Simulation summary

We ran r2SCAN on Ti6CuGe (space group Pm-3) and found that its ΔH_f is -0.3 eV atom⁻¹.
When potassium tin tribromide (KSnBr3) (space group Cmcm) is calculated with r2SCAN+rVV10, the ΔH_f is -1.3 eV atom⁻¹.
We ran derived from a calculation of masses (PBEsol's bands fitted to HSE06's, with spin-orbit coupling) on ZrSeS2 (space group Pm) (carriers: electrons) and found that its limited electron density-of-states effective mass (HSE06) is 0.44 m_e.
We ran HSE06 on LiScCu2Sb2 (space group R3m) and found that its net spin moment is 0.0 μB per atom.
We ran a learned potential, harmonic, on a structure that the potential relaxed and DFT didn't on SrMg2Sn2 (space group I4/mmm) (element: Sr) and found that its lowest Γ-point optical phonon frequency from a machine-learned potential (negative if imaginary) is 42 cm^-1, its MLIP highest zone-center phonon frequency without the non-analytical correction is 248 cm^-1, its MLIP-predicted frequency of the softest cell-doubling mode (negative for an unstable mode) is 34 cm^-1, its most negative phonon frequency (MLIP, 0 if no imaginary modes) is 0 cm^-1, its MLIP maximum phonon frequency is 252 cm^-1 and its MLIP-predicted mean phonon wavenumber is 137 cm^-1.
We ran r2SCAN+rVV10 on anti-CdCl2-type dicesium oxide and found that its ΔH_f is -1.2 eV atom⁻¹. In the lab, it shows a formation enthalpy of -345.9 kJ/mol (298 K, thermochemical tables).
When LiAuZn2 (space group Fm-3m) is calculated with BEEF-vdW, the ΔH_f is -0.3 eV atom⁻¹.
We ran PBEsol on B1 zirconium(IV) carbide and found that its resistivity of a square wire of width 8 nm at 300 K is 44.0 uOhm cm.
When Sc3AsSe2Cl2 (space group Immm) is calculated with HSE06+D3, the calculated E_gap is 0.9 eV.
We ran r2SCAN+rVV10 on InSbCl6 (space group R3) and found that its density ρ is 3.35 g/cm³, its E_compound − E_competing phases is 47 meV per atom and its cohesion energy is 2.90 eV atom⁻¹.
When Ti2CN (space group Fd-3m) is calculated with r2SCAN, the V/N is 10 A^3/atom.
When Ba2In3Ga (space group Cm) is calculated with PBEsol, the Allen–Dynes logarithmic average frequency is 9.8 meV and the λ⟨ω²⟩ is 28 meV².